Simulation summary

When AuCuCoSn (P3m1) is calculated with PET-OMat-S (machine-learned potential), the volume is 17.5 Å³/atom.

When HgZnSTe (R3m) (+1.5% uniaxial strain along [11-20]) is calculated with Stillinger-Weber (force field), the volume is 25.9 Å³/atom.

We ran PBE on Sr2Pd4As2SbP (P4mm) and found that its volume is 20.7 Å³/atom.

We ran PBE on NbIrGe (Pnma) (-0.75% biaxial strain in the (001) plane) and found that its volume is 15.7 Å³/atom. In the lab, unstrained NbIrGe (Pnma) shows a volume of 15.52 Å³/atom (diffraction).

When Ga3AlPAs3 (Cm) is calculated with PBEsol, the volume is 22.1 Å³/atom.

We ran r2SCAN+SOC on ThGa2C (R-3m) and found that its volume is 19.2 Å³/atom.

We ran PBE+D3 on Rb2PbO3 (Cmcm) (-0.8% uniaxial strain along [100]) and found that its volume is 21.0 Å³/atom. In the lab, unstrained Rb2PbO3 (Cmc21) shows a volume of 20.34 Å³/atom (diffraction).

When TiVW2N2 (C2221) is calculated with PBE, the volume is 11.7 Å³/atom.

We ran PBEsol on In2GaAlN4 (P3m1) (-1.2% uniaxial strain along [0001]) and found that its volume is 13.1 Å³/atom.

We ran PBEsol on Ba2TiSnO6 (P4/mmm) and found that its volume is 13.4 Å³/atom.

When MgZnHf2O6 (R3) (at 6 GPa) is calculated with PBEsol, the volume is 11.0 Å³/atom.

When CoFe (P-6m2) is calculated with PET-OMat-S (machine-learned potential) (remark: not the ground state), the volume is 10.0 Å³/atom. When CoFe (Pm-3m) is measured, the volume is 11.66 Å³/atom (diffraction).

When ordered Hf0.125Ti0.875Si (Pmmm) is calculated with PET-OMAD-S (machine-learned potential), the volume is 14.5 Å³/atom.

We ran PBEsol on Th2Ga (I4/mcm) and found that its volume is 26.5 Å³/atom. Experiment gives Th2Ga (I4/mcm) a volume of 27.75 Å³/atom (diffraction).

We ran r²SCAN on SeMoO6 (P4/mmm) (at 7.5 GPa) and found that its volume is 12.2 Å³/atom.

When Ga3AlP2As2 (Amm2) (-2.4% uniaxial strain along [010]) is calculated with PBE, the volume is 21.9 Å³/atom.

When NiFe (C2/m) (-0.8% uniaxial strain along [001]) is calculated with PBE, the volume is 11.3 Å³/atom. Experimentally, unstrained NiFe (P4/mmm) has a volume of 11.49 Å³/atom (diffraction).

When WMoO5 (Amm2) (+3.6% biaxial strain in the (001) plane) is calculated with PBEsol, the volume is 13.8 Å³/atom.

When orthorhombic SrSnO3 (Pnma) (+1% uniaxial strain along [010]) is calculated with MACE-MPA-0 (machine-learned potential), the volume is 13.8 Å³/atom. When unstrained SrSnO3 (Pnma) is measured, the volume is 13.07 Å³/atom (diffraction).

When Hf5InN6 (C2/m) is calculated with r²SCAN, the volume is 11.7 Å³/atom.

When trigonal Te (P3121) is calculated with PBEsol, the volume is 31.7 Å³/atom. As measured, it has a volume of 33.99 Å³/atom (diffraction).

When orthorhombic bismuth nickelate (+1% biaxial strain in the (001) plane) is calculated with LDA, the volume is 10.8 Å³/atom.

We ran MACE-MPA-0 (machine-learned potential) on W4FeNiB4 (C2/m) and found that its volume is 10.4 Å³/atom.

When ordered InTe0.5S0.5 (Ima2) is calculated with WC, the volume is 28.3 Å³/atom.

When HfSSe (P3m1) is calculated with PBE+D3(BJ), the volume is 22.9 Å³/atom.

When IrCoSi2 (Pmn21) is calculated with SevenNet-0 (machine-learned potential), the volume is 13.1 Å³/atom.

When B8N7Sb (Fmm2) is calculated with GFN1-xTB (tight binding), the volume is 10.2 Å³/atom.

We ran PET-MAD-S 1.6 (machine-learned potential) on Mg3ScAg4 (Im-3m) and found that its volume is 18.7 Å³/atom.

When ZrTi2Si2Ge (Cmmm) (+0.75% uniaxial strain along [100]) is calculated with PBE, the volume is 16.4 Å³/atom.

We ran r²SCAN on K2TiF6 (potassium hexafluorotitanate) (P-3m1) and found that its volume is 14.4 Å³/atom. Measurements on it find a volume of 14.63 Å³/atom (diffraction).

When NdRh3C (Pm-3m) (+1.5% biaxial strain in the (001) plane) is calculated with PET-OMat-S (machine-learned potential), the volume is 15.3 Å³/atom.

We ran PBE+D3 on CuAu-ordered InGaSb2 (P-4m2) and found that its volume is 32.2 Å³/atom.